Formula; Symmetry; System; measured; Theory; Atomic volume [A^3/atom]
tetragonal CaY₂O₂ (calcium yttrium oxide); I4/mmm; -; -; r²SCAN+rVV10; 26.1
CaTiO3; Amm2; -; CaTiO3 (Pnma): volume 11.18 Å³/atom (diffraction); hybrid DFT (HSE06); 11.3
InAlP2; I-42d; -; -; hybrid DFT (HSE06); 22.9
NaNbO₃ (phase Q); -; -; volume 12.28 Å³/atom (diffraction); DFT (r2SCAN); 11.9
Cu2InAlS4; I-4; -; -; DFT (r2SCAN); 19.7
Ba3Pt2Zn; Pnma; -; -; DFT (r2SCAN); 31.5
hexagonal KCuTe (potassium copper telluride); P6₃/mmc; -; volume 28.57 Å³/atom (diffraction); DFT (r2SCAN); 28.7
perovskite GdScO₃; -; -; volume 12.47 Å³/atom (diffraction); r²SCAN+rVV10; 12.4
monoclinic Lu₂MnZrO₆ (lutetium manganese zirconium oxide); P2₁/c; -; -; r²SCAN+U; 12.4
tetragonal Mg₄NiIn₈Sn₃As₁₆; I4̄m2; -; -; r²SCAN+rVV10; 27.0
La11In8Ga12ZrO48; F222; -; -; DFT (r2SCAN); 13.5
B20 ReSi; -; -; volume 13.61 Å³/atom (diffraction); DFT (r2SCAN); 13.5
trigonal Nb₂₀Ge₁₄C; P3̄1m; -; -; DFT (r2SCAN); 16.3
monoclinic Lu₂WO₆ (lutetium tungsten oxide); P2/c; -; volume 11.96 Å³/atom (300 K, diffraction); DFT (r2SCAN); 11.9
tetragonal ZnIn₂GeN₄; I4̄2m; -; -; r²SCAN+rVV10; 13.3
orthorhombic GaIrO₄ (gallium iridium oxide); Cmmm; -; -; DFT (r2SCAN); 10.4
monoclinic Mn-Cu compound Mn₃Cu; C2/m; -; -; DFT (r2SCAN); 13.8
monoclinic BiIn₇Se₂₀ (bismuth indium selenide); Cm; -; -; r²SCAN+rVV10; 28.1
orthorhombic Ba₃Sb₂O; Cmcm; -; Ba3Sb2O (Pbam): volume 33.35 Å³/atom (293 K, diffraction); r²SCAN+rVV10; 33.9
cubic Ni₂BeSi (nickel beryllium silicide); Fm3̄m; -; -; DFT (r2SCAN); 9.8
In6Se7; P21/m; -; In6Se7 (P21): volume 25.55 Å³/atom (diffraction); r²SCAN+rVV10; 25.8
monoclinic Ag₁₆CdIn₁₄TeSe₁₆S₁₆; C2; treated as non-magnetic; -; HSEsol; 25.5
tetragonal ScVGe (scandium vanadium germanide); I4/mmm; treated as non-magnetic; -; r²SCAN+rVV10; 16.9
rock-salt CaO; Fm-3m; no spin; CaO (Fm-3m): volume 13.92 Å³/atom (300 K, diffraction); r²SCAN+rVV10; 13.7
cubic Gd₃SnO (gadolinium tin oxide); Pm3̄m; -; -; DFT (r2SCAN); 22.6
cubic Th-Sn compound Th₃Sn; Pm3̄m; -; -; DFT (r2SCAN); 30.2
hexagonal ordered Cs₀.₅K₀.₅Te; P6̄2m; -; -; r²SCAN+rVV10; 48.0
orthorhombic Sc₄PtTe (scandium platinum telluride); Pnma; -; -; DFT (r2SCAN); 21.9
Zr8N5; R-3m; -; -; DFT (r2SCAN); 15.0
MoSi2-type FeAl₂; I4/mmm; treated as non-magnetic; -; DFT (r2SCAN); 12.4
Pd4Cu5Al; R-3m; -; -; r²SCAN+rVV10; 12.9
cubic Mn-Co compound MnCo; Pm3̄m; -; -; DFT (r2SCAN); 11.5